Q: What does hybrid DFT (HSE06) give for a neutral vacant In site (Va(In)) in potassium sodium indium antimonide (K₂NaInSb₂) (space group Cmce) (24 atoms per supercell)?
A: The calculated widest band gap in the vicinity of the Fermi level is 0.484 eV, the calculated ε(lowest unoccupied) − ε(highest occupied) is 0.382 eV, the total spin moment m_s of the cell is 2.995 Bohr magnetons and the largest local spin magnetic moment μ_spin is 0.405 Bohr magnetons.

Q: What does r²SCAN+rVV10 give for a Pb substitutional on Lu (Pb(Lu)) in fergusonite lutetium orthoniobate (space group C2/c) (1/4 substitution) (remark: doubtful: a missing or small moment may come from starting with too little spin, or none)?
A: The calculated widest band gap in the vicinity of the Fermi level is 2.311 eV and the calculated ε(lowest unoccupied) − ε(highest occupied) is 0.000 eV.

Q: What does hybrid DFT (HSE06) give for a neutral O interstitial (Oᵢ) in potassium magnesium gold selenide (KMgAuSe₂) (space group P2/c) (30 atoms per supercell)?
A: The calculated widest band gap in the vicinity of the Fermi level is 2.967 eV and the calculated ε(lowest unoccupied) − ε(highest occupied) is 2.967 eV.

Q: What does DFT (PBEsol) give for a Cl substitutional on S (Cl(S)) (next to 2 Al) in actinium aluminum sulfide (AcAlS₃) (space group C2/m) (1/18 substitution)?
A: The calculated widest band gap in the vicinity of the Fermi level is 1.670 eV and the calculated ε(lowest unoccupied) − ε(highest occupied) is 0.000 eV.

Task: estimate the HISS result for a Cd substitutional on Zn (Cd(Zn)) (site 1 of 3) in Cu₆Zn₃Sn₃S₈Se₄ (space group Cm) (1/6 substitution).
Answer: calculated widest band gap in the vicinity of the Fermi level 1.591 eV and calculated ε(lowest unoccupied) − ε(highest occupied) 1.591 eV

Task: estimate the hybrid DFT (HSE06) result for a Gd substitutional on Hf (Gd(Hf)) in cotunnite hafnium(IV) oxide (25% Gd-doped).
Answer: calculated widest band gap in the vicinity of the Fermi level 3.548 eV, calculated ε(lowest unoccupied) − ε(highest occupied) 0.978 eV, total spin moment m_s of the cell 6 Bohr magnetons and largest local spin magnetic moment μ_spin 6.833 Bohr magnetons
Measurements on undoped HfO2 (monoclinic, P21/c) find a band gap of 5.7 eV.

Task: estimate the hybrid DFT (HSE06) result for a neutral vacant O site (Va(O)) (site 3 of 4) in CdTiO₃ (cadmium metatitanate) (space group Pmc2₁) (40 atoms per supercell).
Answer: calculated widest band gap in the vicinity of the Fermi level 1.807 eV and calculated ε(lowest unoccupied) − ε(highest occupied) 1.526 eV
Experimentally, undoped CdTiO3 (Pnma) has a band gap of 2.8 eV (powder, diffuse reflectance).

Q: What does r²SCAN+D3(BJ)-ATM give for a Ta substitutional on vanadium (Ta(V)) (site 2 of 3) in barium vanadium oxide (Ba₂V₃O₉) (space group P2₁) (1/6 substitution)?
A: The calculated widest band gap in the vicinity of the Fermi level is 1.417 eV and the calculated ε(lowest unoccupied) − ε(highest occupied) is 0.969 eV.